DFT-PBEsol predicts that InB3SbAs3 (P1) has a calculated band gap of 0.00 eV.

HSE12s predicts that Al7Ni5 (Pmm2) has a calculated band gap of 0.00 eV.

DFT-HSE06 gives beta-SnS (Cmcm) a calculated band gap of 0.71 eV. In experiments on SnS (orthorhombic (GeS-type, Pnma)), the band gap is 1.16 eV (single crystal, 20 K, x-polarised optical absorption).

DD-r2SCANH predicts that C6H5FN2S2 (P21/c) has a calculated band gap of 5.31 eV.